Computed values

| compound | case | method | Δn at 1550 nm | measured |
|---|---|---|---|---|
| c-boron nitride | wavelength: 1550 | crystal optics for second-harmonic generation (r2SCAN's bands, shifted to HSE06's gap) | 0.000 | BN (hexagonal layered (hBN), P63/mmc): size of the birefringence 0.9 (single crystal, at 250 nm, optically negative, imaging spectroscopic ellipsometry) |